According to PBEsol, gamma-MoNi3 has an enthalpy of formation of -0.12 eV atom⁻¹.

At the PBEsol level, CaO2RuSe in P4/mmm shows a theoretical E_gap of 0.00 eV.

At the GFN1-xTB (tight binding) level, AlAs2B3P2 in Cm shows a lowest zone-center optical phonon frequency (negative if imaginary) of -34.10 cm⁻¹.

According to PBE, MgW in Cmmm has a mean atomic volume of 17.0 A^3/atom. As measured, MgW (P2/c) has a volume of 32.58 Å³/atom (diffraction).